Calculated properties

| Compound | Symmetry | Case | Theory | Remark | Result | measured |
|---|---|---|---|---|---|---|
| hexagonal Sr₂AuCuP₂ | P6̄m2, #187 | at the lattice parameters of Sr₂NiCuP₂ | HSE | - | bulk modulus B 105 GPa | - |
| bcc Pd | - | - | r²SCAN | - | computed VBM–CBM gap 0.0 eV | Pd (phase not stated): band gap = 0 eV (a metal, no gap) |
| InGa7Se7S | P3m1 | at 4.5 GPa | HSE06@PBE | - | computed min. direct gap 1.732 eV | - |
| tetragonal LiGaS₂ | P4̄m2, #115 | - | SOGGA | - | volume 19 Å3/atom | LiGaS2 (Pna21): volume = 19.90 Å³/atom (diffraction) |
| tetragonal O | P4₂/mnm, #136 | under 4.5 GPa | HSE06+D3 | - | maximum atom-resolved spin moment 0.830 μB | - |
| Sc2In2GaN5 | R3m | - | AM05 | - | computed min. direct gap 1.375 eV | - |
| Cs4Ag2PAs | Amm2 | - | MGGAC | doubtful | m_e* 0.55 mₑ | - |
| monoclinic ordered Mg₀.₅Hg₀.₅SiAs₂ | C2, #5 | - | DFT-LDA | - | computed VBM–CBM gap 0.6 eV | - |
| Au | P6/mmm | - | GGA-PBEsol | - | density of states within about 0.2 eV of the Fermi energy 0.268 states/eV per atom; average Fermi velocity 14.42 10⁵ m/s | - |
| Bi-IV | Cmce, #64 | [001] axis strained uniaxially by +4.5% | GGA-PBEsol | - | stress along the uniaxial loading direction (positive for tension) 2.001 GPa | - |
| monoclinic Co₂PdCu₂ | C2/m, #12 | parallel spin configuration | DFT-LDA | - | maximum atom-resolved spin moment 1.675 μB | - |
| L12 Fe₃Pt | Pm3̄m, #221 | - | GGA-PBEsol | - | net magnetic moment μ 2.1 μB/atom | saturation moment per atom = 2.15 μB |